Calculated properties

compound, symmetry, system, method, remark, result, experiment
ordered Hf0.5Ti0.5N, P4/mmm, "(1 1 0)-oriented surface, 6.6 Å film", r2SCAN, -, "near-Fermi-level density of states (DOS, window half-width ≈ 0.2 eV) 0.419 states/eV per atom", -
wurtzite AlN, P63mc, "(11-20) surface, 9.4 Å film", MACE-MPA-0 (machine-learned potential), -, surface formation energy 2.12 J m-2, -
GaIn2As3, Imm2, -, AM05, -, calculated band gap 0.00 eV, -
Ir2Fe2LaAs12, C2/m, -, PBE, -, mean bond length at the Fe site for 6-fold coordination 2.371 Å, -
ordered In0.5Ga0.5Te, -, 2D slab, r2SCAN, -, mean 2D Young's modulus 52.47 N/m; enthalpy of mixing from the two-dimensional end members InTe and GaTe of the same structure type 13.16 meV/atom, -
NiTiSi2, Pmn2_1, "(1 0 0)-oriented surface, 7.6 Å film", r2SCAN, -, "near-Fermi-level density of states (DOS, window half-width ≈ 0.2 eV) 0.415 states/eV per atom", -
Al4GaInN6, Cm, "Cu_i⁰, 36-atom cell, from the pure elements", vdW-DF, doubtful: it includes the strain energy of another functional's geometry, formation enthalpy 7.07 eV, -
alpha-quartz beryllium fluoride, -, "(0001)-oriented surface, 12.2 Å film", PW91, doubtful: it includes the strain energy of another functional's geometry, surface formation energy 0.83 J m-2, -
lithium gallium selenide, I-42d, "(1 1 0)-oriented surface, 6.2 Å film", vdW-DF2, -, E_vac − E_VBM 5.93 eV, -
indium(I) bromide, Cmcm, "Cd_In, 1 in 12", PBEsol, doubtful, substitutional energy 0.70 eV, -
indium monotelluride, P-6m2, "2D slab, 1 layer", HSE06@PBE, -, calculated direct band gap 2.266 eV, "InTe (P63/mmc): band gap = 2.1 eV (film, 1 layer, scanning tunnelling spectroscopy)"
tungsten mononitride, P6_3mc, "(10-10)-oriented surface, 7.6 Å film", PBE, -, mean nearest-neighbour distance 1.986 Å; vertical distance between the film's topmost and bottommost nuclei 5.979 Å; shortest interatomic distance d_min 1.929 Å, -
CrTiC2, R-3m, "Hf_Ti, 1 in 7", rev-vdW-DF2, doubtful: the result may owe much to the strain of another method's geometry, "near-Fermi-level density of states (DOS, window half-width ≈ 0.4 eV) 0.658 states/eV per atom; spin polarization P close to the Fermi level 14.63 %; total spin magnetic moment of the cell 2.095 μ_B; highest spin magnetic moment among all atomic sites 1.105 μ_B", -
Al6TeSe3S2, -, sheet, HSE06@PBE, doubtful, electron affinity (EA) 3.65 eV, -
NbWS2Se2, P3m1, "P substituting for Se (next to 3 Nb), 1 in 8", PBE, doubtful: it includes the strain energy of another functional's geometry, substitutional energy 1.47 eV, -
Hg3Mg5Cd2S8TeSe, Pm, -, PBEsol, -, density 4.675 g/cc; mean nearest-neighbour distance 2.498 Å; unit-cell edge length a 7.118 Å; b lattice parameter 4.158 Å; lattice parameter c 17.12 Å; lattice angle β of the conventional cell 98.42 degrees, -
ordered Sc0.6In0.4N, R-3m, -, PBEsol, -, elastic stiffness constant C13 102.4 GPa; elastic stiffness constant C33 373.8 GPa; elastic stiffness constant C44 95.16 GPa, -
ordered CdTe0.5S0.5, P-4m2, -, PBE, -, largest normal-mode wavenumber at the simulation cell's Brillouin-zone center 238.1 cm^-1, -
NiCo4Fe5, P4/mmm, "(1 1 0)-oriented surface, 4.0 Å film", PET-OMat-S (machine-learned potential), -, surface formation energy 2.14 J m-2, -
Zn3CdMg2O6, R3, -, PBE, -, harmonic mean of the directional hole effective masses 0.671 m_e; enthalpy of mixing ΔH_mix from the P3m1 end members MgZnO2 and CdZnO2 -5.985 meV/atom, -
AlGa6As7, Cm, "V_Ga⁰ (site 2 of 6), 42-atom cell, from the pure elements", PBE, doubtful: it includes the strain energy of another functional's geometry, formation enthalpy 2.76 eV, -
BiNaO2, C2/c, "(0 0 1)-oriented surface, 9.6 Å film", revPBE, doubtful: it includes the strain energy of another functional's geometry, surface formation energy 0.31 J m-2, -
ε-indium monoselenide, -, "2D slab, 1 layer", PBEsol+D3(BJ), -, electron affinity (EA) 4.43 eV, "InSe (layered, R3m): electron affinity = 4.45 eV (few layers)"
chalcopyrite-type zinc silicon phosphide, -, "(1 1 0)-oriented surface, 5.7 Å film", PW91, -, E_vac − E_VBM 5.53 eV, -